Within PBEsol, LiBiTiSnO6 (space group #146) is found to have a me* of 3.53 m0. Within LDA, a sheet of BiInBr6 (+2.4% biaxial strain in its plane) is found to have an ionization potential of 7.05 eV. Within revTPSS, scandium aluminate (ScAlO3) (space group #155) (remark: doubtful) is found to have a reciprocal of the direction-averaged inverse hole effective mass of 1.711 m0. Within PBE+D3(BJ), Ga2TeSe (space group R3m) (-1% biaxial strain in the (0001) plane) is found to have an E_strain of 1.760 meV atom⁻¹ and a mean in-plane stress σ∥ (positive = tensile) of -0.964 GPa. Within HSE06@PBE, ordered Sn0.2Si0.8C (space group #156) is found to have a calculated band gap Eg of 1.43 eV. ordered W0.6Mo0.4 (space group #69) (+1% biaxial strain in the (001) plane) was studied in PBEsol, where its density of states N(E) averaged over approximately EF ± 0.2 eV equals 0.517 states/eV per atom, its E_strain equals 4.914 meV atom⁻¹ and its mean in-plane stress σ∥ (positive = tensile) equals 5.090 GPa. Within revPBE+D3(BJ), KNaZn2F6 (space group Fm-3m) (remark: doubtful) is found to have a reciprocal of the direction-averaged inverse hole effective mass of 1.142 m0. Within PBE, Ta3Ga (space group #65) is found to have a density of states N(E) averaged over approximately EF ± 0.2 eV of 0.908 states/eV per atom and a Fermi-surface average of vF of 4.084 10⁵ m/s. In2AlP2As (space group #156) (at 0.5 GPa) was studied in GFN1-xTB (tight binding), where its cell volume per atom equals 24.4 Å³ per atom. Bi2RuFeO6 (space group Cm) was studied in HSE06, where its maximum site-projected spin moment equals 4.191 μB. zinc oxide (ZnO) was studied in CHGNet 0.3.0 (machine-learned potential), where its cell volume per atom equals 12.4 Å³ per atom. Experimentally, ZnO (P63mc) has a volume of 11.90 Å³/atom (298 K, diffraction). Within AM05, La3Sn4 (space group #63) is found to have a density of states N(E) averaged over approximately EF ± 0.4 eV of 0.526 states/eV per atom. ordered W0.5Mo0.5 (space group #65) (+0.75% biaxial strain in the (010) plane) was studied in PW91, where its density of states N(E) averaged over approximately EF ± 0.2 eV equals 0.556 states/eV per atom, its Fermi-surface average of vF equals 7.533 10⁵ m/s and its mean in-plane stress σ∥ (positive = tensile) equals 3.349 GPa. Within PBE, ordered Hf0.6Ti0.4N (space group #166) (-1% uniaxial strain along [0001]) is found to have a cell volume per atom of 10.8 Å³ per atom. YIn4N5 (space group I4/m) (+1.5% biaxial strain in the (001) plane, other dimensions held) was studied in PBEsol, where its reciprocal of the direction-averaged inverse hole effective mass equals 0.553 m0, its E_strain equals 6.831 meV atom⁻¹ and its mean in-plane stress σ∥ (positive = tensile) equals 5.664 GPa. Hf2NbNiSi4 (space group #6) was studied in MACE-MPA-0 (machine-learned potential), where its enthalpy of formation equals -0.57 eV atom⁻¹.